r2SCAN+rVV10 gives LaZnNS (Cmc21) a volume per atom of 17 A^3/atom.

Measurements on CuAlS2 (I-42d) find a volume of 18.57 Å³/atom (diffraction). DFT (r2SCAN) gives chalcopyrite CuAlS2 (I-42d) a volume per atom of 18 A^3/atom.

r2SCAN+rVV10 gives monoclinic PbBi2F8 (C2/m, No. 12) a volume per atom of 14 A^3/atom.

DFT (r2SCAN) predicts that Na2Li3AuSb2 (P63/mmc) (no spin) has a volume per atom of 23 A^3/atom.

DFT (r2SCAN) gives orthorhombic LaAu4Si2 (Cmmm, No. 65) a volume per atom of 19 A^3/atom.

r2SCAN+rVV10 gives rhombohedral Y2GeI2 (R-3m, No. 166) a volume per atom of 32 A^3/atom.

DFT (PBE) predicts that orthorhombic LaHf4TaO12 (Imm2, No. 44) has a volume per atom of 15 A^3/atom.

r2SCAN+rVV10 gives monoclinic BiBeCl5 (P21/c, No. 14) a volume per atom of 25 A^3/atom.

r2SCAN+rVV10 gives Na5Tl2Cl7 (Cmmm) a volume per atom of 24 A^3/atom.

r2SCAN+rVV10 gives CsNa2P (Fm-3m) a volume per atom of 27 A^3/atom.

When Sm2O2Te (I4/mmm) is measured, the volume is 20.23 Å³/atom (diffraction). DFT (PBE) gives Sm2O2Te (I4/mmm) a volume per atom of 21 A^3/atom.

DFT (r2SCAN) gives tetragonal Ca3Fe2O6 (I4/mmm, No. 139) a volume per atom of 12 A^3/atom.